| Crystal | Space group | System | Theory | Result | measured |
|---|---|---|---|---|---|
| gamma-AlTi | P4/mmm, No. 123 | - | PBEsol | lattice constant a 2.796 angstrom; c-axis lattice parameter 4.029 angstrom; mass per unit volume 3.945 g/cm³; average distance from each atom to its closest neighbor 2.796 angstrom | AlTi (tetragonal P4/mmm): a = 2.831, c = 4.067 Å (phase in multiphase Ta-doped Ti-Al alloy, XRD Rietveld refinement); AlTi (γ, tetragonal, P4/mmm): density = 3.84 g/cm³ |
| CdMgTe2 | P3m1 | -0.8% biaxial strain in the (0001) plane | PBEsol | lattice constant a 4.539 angstrom; c-axis lattice parameter 7.513 angstrom; mass per unit volume 4.855 g/cm³; average distance from each atom to its closest neighbor 2.787 angstrom; shortest bond length from Mg to its first coordination sphere 2.776 angstrom; distance from Mg to its farthest first-shell neighbor 2.795 angstrom | - |
| trigonal SnWSe$_4$ | P3m1, No. 156 | - | rev-vdW-DF2 | lattice constant a 3.629 angstrom; c-axis lattice parameter 12.42 angstrom; mass per unit volume 7.249 g/cm³; average distance from each atom to its closest neighbor 2.641 angstrom | - |
| rhombohedral Ni$_3$TeP$_3$Cl$_3$ | R3, No. 146 | -1.6% strain applied along the [0001] axis | PBE+D3(BJ) | lattice constant a 5.842 angstrom; c-axis lattice parameter 19.77 angstrom; mass per unit volume 4.288 g/cm³; average distance from each atom to its closest neighbor 2.255 angstrom; shortest bond length from Ni to its first coordination sphere 2.121 angstrom; distance from Ni to its farthest first-shell neighbor 2.414 angstrom | - |
| β-tridymite SiO2 | P63/mmc | at 4 GPa | r2SCAN | lattice constant a 5.194 angstrom; c-axis lattice parameter 8.472 angstrom; mass per unit volume 2.016 g/cm³; average distance from each atom to its closest neighbor 1.590 angstrom; shortest interatomic distance involving Si 1.589 angstrom | SiO2 (P63/mmc) at ambient pressure: a = 5.052, c = 8.27 Å (diffraction); SiO2 (high tridymite, P63/mmc) at ambient pressure: density = 2.2 g/cm³ (high-temperature form) |
| Ti$_3$C$_2$Ge MAX phase | - | ε$_{biax}$ = -0.8% in the (0001) plane | PBEsol | lattice constant a 3.043 angstrom; c-axis lattice parameter 17.80 angstrom; mass per unit volume 5.592 g/cm³; average distance from each atom to its closest neighbor 2.195 angstrom; shortest bond length from Ge to its first coordination sphere 2.726 angstrom; distance from Ge to its farthest first-shell neighbor 3.043 angstrom | unstrained Ti3C2Ge (312 MAX phase, P63/mmc): density = 5.6 g/cm³; unstrained Ti3C2Ge (MAX phase, P63/mmc): a = 3.08, c = 17.76 Å |
| MgSn2O3 | P21/m | -1.2% uniaxial strain along [010] | PBE+D3(BJ) | lattice constant a 6.070 angstrom; b-axis lattice constant 3.948 angstrom; c-axis lattice parameter 8.644 angstrom; mass per unit volume 5.017 g/cm³; average distance from each atom to its closest neighbor 2.094 angstrom; shortest bond length from Mg to its first coordination sphere 1.991 angstrom | - |
| tetragonal ordered SrHf$_{0.5}$Ti$_{0.5}$O$_3$ | P4/mmm, No. 123 | - | PBEsol | lattice constant a 4.015 angstrom; c-axis lattice parameter 7.962 angstrom; mass per unit volume 6.438 g/cm³; average distance from each atom to its closest neighbor 2.130 angstrom | - |
| In2GaAl2P5 | R3m | +1.2% uniaxial strain along [1-100] | r2SCAN | lattice constant a 4.021 angstrom; c-axis lattice parameter 48.86 angstrom; mass per unit volume 3.731 g/cm³; average distance from each atom to its closest neighbor 2.399 angstrom; shortest bond length from Al to its first coordination sphere 2.356 angstrom; distance from Al to its farthest first-shell neighbor 2.430 angstrom | - |
| cubic TiS$_2$ | - | at a pressure of 6 GPa | PBE | lattice constant a 9.494 angstrom; mass per unit volume 3.477 g/cm³; average distance from each atom to its closest neighbor 2.400 angstrom; shortest bond length from S to its first coordination sphere 2.400 angstrom; distance from S to its farthest first-shell neighbor 2.400 angstrom; ΔV/V$_0$ -9.619 % | TiS2 (hexagonal, P-3m1) at ambient pressure: density = 3.22 g/cm³ |
| Ga2O3 | Pbcn | -1.2% biaxial strain in the (001) plane | PBEsol | lattice constant a 7.278 angstrom; b-axis lattice constant 4.958 angstrom; c-axis lattice parameter 5.173 angstrom; mass per unit volume 6.671 g/cm³; average distance from each atom to its closest neighbor 1.936 angstrom; shortest bond length from Ga to its first coordination sphere 1.936 angstrom | unstrained Ga2O3 (α, corundum, R-3c): density = 6.4666 g/cm³ |
| orthorhombic ordered W$_{0.25}$Mo$_{0.75}$Te$_2$ | Pmm2, No. 25 | -1% strain applied along the [100] axis | rev-vdW-DF2 | lattice constant a 3.499 angstrom; b-axis lattice constant 14.10 angstrom; c-axis lattice parameter 6.137 angstrom; mass per unit volume 8.184 g/cm³; average distance from each atom to its closest neighbor 2.728 angstrom; shortest bond length from Te to its first coordination sphere 2.726 angstrom | - |
| monoclinic Mn$_3$Pr$_2$BaO$_9$ | C2/m, No. 12 | - | PBE+U | lattice constant a 9.692 angstrom; b-axis lattice constant 5.573 angstrom; c-axis lattice parameter 13.68 angstrom; ∠(a, c) of the conventional cell 90.80 degrees | - |
| rhombohedral ordered Zn$_{0.5}$Hg$_{0.5}$S$_{0.5}$Se$_{0.5}$ | R3m, No. 160 | - | PBEsol | lattice constant a 4.069 angstrom; c-axis lattice parameter 19.96 angstrom; mass per unit volume 6.560 g/cm³; average distance from each atom to its closest neighbor 2.404 angstrom; shortest bond length from Hg to its first coordination sphere 2.536 angstrom; distance from Hg to its farthest first-shell neighbor 2.632 angstrom | - |
| orthorhombic ordered Hg$_{0.25}$Zn$_{0.75}$S$_{0.5}$Se$_{0.5}$ | Amm2, No. 38 | - | PBEsol | lattice constant a 3.974 angstrom; b-axis lattice constant 7.924 angstrom; c-axis lattice parameter 11.27 angstrom; mass per unit volume 5.788 g/cm³; average distance from each atom to its closest neighbor 2.387 angstrom; shortest bond length from Se to its first coordination sphere 2.435 angstrom | - |
| orthorhombic Zn$_3$CTe | Pmmm, No. 47 | - | LDA | lattice constant a 3.358 angstrom; b-axis lattice constant 3.839 angstrom; c-axis lattice parameter 6.458 angstrom; mass per unit volume 6.697 g/cm³; average distance from each atom to its closest neighbor 2.163 angstrom | - |
| cubic TaZnNdPbO$_6$ | F$\bar{4}$3m, No. 216 | at a pressure of 15 GPa | PBE | lattice constant a 7.848 angstrom; mass per unit volume 9.535 g/cm³; average distance from each atom to its closest neighbor 2.115 angstrom; shortest bond length from O to its first coordination sphere 1.946 angstrom; distance from O to its farthest first-shell neighbor 1.977 angstrom; ΔV/V$_0$ -7.922 % | - |
| cubic VCa$_3$O$_4$ | Pm$\bar{3}$m, No. 221 | - | PBEsol | lattice constant a 4.628 angstrom; mass per unit volume 3.940 g/cm³; average distance from each atom to its closest neighbor 2.314 angstrom | - |
| In2GaTe2S2 | Pm | - | PBE+D3(BJ) | lattice constant a 7.372 angstrom; b-axis lattice constant 4.096 angstrom; c-axis lattice parameter 13.13 angstrom; mass per unit volume 5.191 g/cm³; average distance from each atom to its closest neighbor 2.584 angstrom; ∠(a, c) of the conventional cell 93.43 degrees | - |
| EuZnAlP2 | P21/m | +2.25% uniaxial strain along [010] | PBE | lattice constant a 6.557 angstrom; b-axis lattice constant 4.274 angstrom; c-axis lattice parameter 7.152 angstrom; mass per unit volume 5.075 g/cm³; average distance from each atom to its closest neighbor 2.527 angstrom; shortest bond length from Zn to its first coordination sphere 2.472 angstrom | - |
| hexagonal Co$_6$TaGe$_6$ | P6/mmm, No. 191 | - | PBE | lattice constant a 5.021 angstrom; c-axis lattice parameter 7.751 angstrom; mass per unit volume 9.522 g/cm³; average distance from each atom to its closest neighbor 2.451 angstrom; shortest bond length from Ta to its first coordination sphere 2.598 angstrom; distance from Ta to its farthest first-shell neighbor 3.166 angstrom | - |
| Ti2TaCu3 | P3m1 | at 15 GPa | PBEsol | lattice constant a 2.643 angstrom; c-axis lattice parameter 13.07 angstrom; mass per unit volume 9.810 g/cm³; average distance from each atom to its closest neighbor 2.580 angstrom; shortest bond length from Ti to its first coordination sphere 2.615 angstrom; distance from Ti to its farthest first-shell neighbor 2.912 angstrom | - |
| orthorhombic Au$_2$RhEuSi$_2$ | Cmmm, No. 65 | - | PBE+U | lattice constant a 6.132 angstrom; b-axis lattice constant 9.396 angstrom; c-axis lattice parameter 3.918 angstrom | - |
| orthorhombic TaTiSiGe | Pmmn, No. 59 | ε$_{biax}$ = -1.2% in the (100) plane | r2SCAN | lattice constant a 3.641 angstrom; b-axis lattice constant 4.578 angstrom; c-axis lattice parameter 7.431 angstrom; mass per unit volume 8.836 g/cm³; average distance from each atom to its closest neighbor 2.565 angstrom; shortest bond length from Si to its first coordination sphere 2.530 angstrom | - |